Simulation summary

formula; symmetry; system; method; remark; result; experiment
Rb2TlAs; Amm2; -; CAM-B3LYP; -; computed smallest direct gap 2.854 eV; -
ordered NaBa0.5Sr0.5BO3; C2/m, monoclinic; ordered, space group C2/m, 60% unlike pairs; HSE; doubtful: it includes the strain energy of another functional's geometry; energy relative to the Cm order -2.507 meV/atom; -
C7H7BrN2S; P-1, triclinic; -; PET-OMat-S+D3(BJ) (machine-learned potential); -; volume 12 Å³ per atom; volume = 11.90 Å³/atom (100 K, diffraction)
NiCo7; P-6m2, hexagonal; at the lattice parameters of Co7Pd; GGA-PBEsol; -; "density of states within about 0.2 eV of the Fermi level 0.880 states/eV per atom; spin polarisation near the Fermi level -62.75 %; largest spin moment on one atom 1.631 μB"; -
Sc5PSe4; I4/m; at 8 GPa; WC; -; density of states within about 0.2 eV of the Fermi level 0.481 states/eV per atom; -
C3H7NO2; P-1, triclinic; 1 GPa; HSE06+D3; -; computed smallest direct gap 7.670 eV; -
C7H5P; Pc, monoclinic; -; r2SCAN+D3(BJ); -; volume 12 Å³ per atom; -
SnCo4Nb8Sb3; Cm, monoclinic; (100) plane strained biaxially by -1.2%; HSE; -; "density of states within about 0.4 eV of the Fermi level 0.396 states/eV per atom; energy relative to the unstrained cell 5.311 meV/atom; mean in-plane stress, positive in tension -4.106 GPa"; -